DFT results

Within AM05, an atomically thin sheet of monoclinic Mo1 Te4 W1 [Cm] (1-layer slab) is found to have an ionization potential of 4.8 eV.
The (101̄0) facet of rhombohedral N2 V1 Zr1 [R3̄m] (t_film = 4.5 Å) was studied in PET-MAD-S 1.6 (machine-learned potential), where its γ_surf equals 2.4 J/m^2.
Within PBE0@PBE, an atomically thin sheet of orthorhombic GeSe (1-layer slab) is found to have a calculated E_g of 2.2 eV. When GeSe (Pnma) is measured, the band gap is 1.26 eV (nanostructure, 4 layers, diffuse reflectance).
Neutral antisite In on the Ga sublattice (next to 1 In and 3 Se) in trigonal Ga2 In2 Se3 Te1 [P3m1] (32 atoms per supercell, pure elements as reference) was studied in vdW-DF-C09, where its defect formation enthalpy ΔH_f equals 0.0 eV.
zinc-blende GaP [F-43m] was studied in PET-OMat-S+D3(BJ) (machine-learned potential), where its ΔH_f equals -0.4 eV/atom. In the lab, it shows a formation enthalpy of -0.538 eV/atom (sphalerite, 298 K, from cell with red phosphorus, emf).
A neutral Ge monovacancy (site 2 of 2) in monoclinic Ge1 N4 Si2 [Pm] (supercell of 28 atoms) was studied in RPBE, where its total magnetization of the cell equals 4 μB and its maximum local spin moment equals 0.859 μB.
Within PET-OMat-S (machine-learned potential), pyrite FeS₂ [Pa3̄] is found to have a volume per atom of 13 Å³ per atom. In experiments on it, the volume is 13.25 Å³/atom (diffraction).
Within r²SCAN, the (100) facet of tetragonal Pb1 Sc1 Y1 [I4/mmm] (t_film = 9.0 Å) is found to have an average DOS within approximately ±0.2 eV of the Fermi level of 1.288 states/eV per atom.
Within r²SCAN+rVV10, a neutral Mo monovacancy (site 2 of 2) in hexagonal Cr1 Mo3 N4 [P6̄m2] (supercell of 32 atoms) (remark: doubtful) is found to have an average DOS within approximately ±0.4 eV of the Fermi level of 0.498 states/eV per atom.
Within LDA, a neutral B monovacancy (site 2 of 3) in hexagonal B2 Mo1 [P6₃/mmc] (supercell of 48 atoms) is found to have an average DOS within approximately ±0.4 eV of the Fermi level of 0.300 states/eV per atom.
Within GGA-PBEsol, the (100) facet of monoclinic Ga2 N5 Sc3 [C2/m] (t_film = 18.0 Å) is found to have a calculated direct gap E_g,dir of 0.953 eV.
Within MACE-MPA-0 (machine-learned potential), the (100) facet of monoclinic Ag1 Ca1 Ge1 Y1 [C2/m] (t_film = 11.0 Å) is found to have a γ_surf of 0.6 J/m^2.
Within MACE-MPA-0 (machine-learned potential), a neutral Hf monovacancy in ferroelectric orthorhombic HfO₂ (O-rich limit, 24-atom supercell) is found to have a defect formation enthalpy ΔH_f of 4.8 eV.
Within r²SCAN, monoclinic Ba2 Ge1 O6 Si1 [P2₁] is found to have a hole effective mass (harmonic mean over directions) of 5.435 m_0.
Within HSE06@PBE, orthorhombic K1 Rb1 S3 [Cmc2₁] is found to have a calculated E_g of 2.4 eV.
Within GGA-PBEsol, the (001) facet of rock-salt ZrN (t_film = 6.8 Å) is found to have a γ_surf of 1.6 J/m^2.
Within non-SCC DFTB+LJ (tight binding), the (110) facet of cubic B1 N1 [F4̄3m] (t_film = 8.9 Å) is found to have a γ_surf of 1.7 J/m^2.
The (110) surface of Mg4ZnO5 [I4/mmm] (6.3 Å film) was studied in GGA-PBEsol, where its mean nearest-neighbour (NN) spacing equals 2.096 Å, its film thickness (nucleus to nucleus) equals 4.370 Å and its shortest interatomic distance equals 2.080 Å.
Within GGA-PBE, the (112̄0) facet of rhombohedral Ge1 Si2 Sn1 [R3m] (H-terminated 4.1 Å slab) is found to have a slab thickness between the outermost non-H nuclei of 2.194 Å and a closest contact distance among atoms other than hydrogen of 2.361 Å.
The (110) facet of InSb-I (t_film = 14.1 Å) was studied in PET-MAD-S 1.6 (machine-learned potential), where its γ_surf equals 0.5 J/m^2.
Within SevenNet-0 (machine-learned potential), Cd substituting for Ga in InGa3As4 [P-43m] (1 in 12) is found to have a substitution energy E_sub of 0.5 eV.
Within PBE+D3(BJ), an atomically thin sheet of rhombohedral Sc2 Te3 [R3̄m] (2 ML) is found to have an ionization potential of 5.1 eV.
triclinic Hf2 S4 Se3 Te1 Zr2 [P1] was studied in rSCAN, where its hole effective mass (harmonic mean over directions) equals 1.843 m_0.
rhombohedral Ge5 Si4 Sn1 [R3m] was studied in r²SCAN, where its average DOS within approximately ±0.4 eV of the Fermi level equals 0.051 states/eV per atom.
The (100) facet of tetragonal Co1 Hf1 Ni1 Si2 [I4̄m2] (t_film = 7.4 Å) was studied in SevenNet-0 (machine-learned potential), where its γ_surf equals 1.9 J/m^2.
Within GGA-PBEsol, hexagonal Ga1 Ge1 Pt6 Si1 [P6̄] is found to have a ΔH_f of -0.5 eV/atom.
A sheet of tetragonal BiOI [P4/nmm] (2 layers) was studied in PBE+D3, where its calculated E_g equals 1.6 eV. When bulk BiOI (P4/nmm) is measured, the band gap is 1.76 eV (indirect).
Within LDA, the (110) facet of cubic Hf1 O4 Si1 [F4̄3m] (t_film = 5.8 Å) (remark: doubtful: it includes the strain energy of another functional's geometry) is found to have a γ_surf of 1.7 J/m^2.
trigonal Ge6 Pb2 Si3 Sn1 [P31m] was studied in r²SCAN, where its unit-cell parameter a equals 7.199 Å and its lattice constant c equals 6.888 Å.
The (110) facet of orthorhombic Hf1 S4 Sn1 [Imma] (t_film = 5.2 Å) was studied in GGA-PBE, where its ionization potential equals 6.0 eV.
A sheet of Ge2Sb2Se5 [P-3m1] (1 layer) was studied in r²SCAN+rVV10, where its electron affinity (EA) equals 4.6 eV.
rhombohedral Ge1 Sb2 Se2 Te2 [R3m] was studied in rev-vdW-DF2, where its volume per atom equals 28 Å³ per atom.